| Crystal | Symmetry | Method | Remark | Result | expt. |
|---|---|---|---|---|---|
| chalcopyrite silver aluminum disulfide | I-42d | PBEsol+D3(BJ) | - | calculated band gap 1.9 eV | band gap 3.13 eV (single crystal, room-temperature gap) |
| Fe₅Li | P4/mmm | DFT (PBEsol) | doubtful | density of states within about 0.2 eV of the Fermi level 0.999 states/eV per atom; spin polarisation near the Fermi level -15.69 %; shear modulus (Hill average) 36.86 GPa; Young's modulus (Hill average) 100.6 GPa; elastic constant C11 342.4 GPa; elastic constant C12 3.82 GPa | - |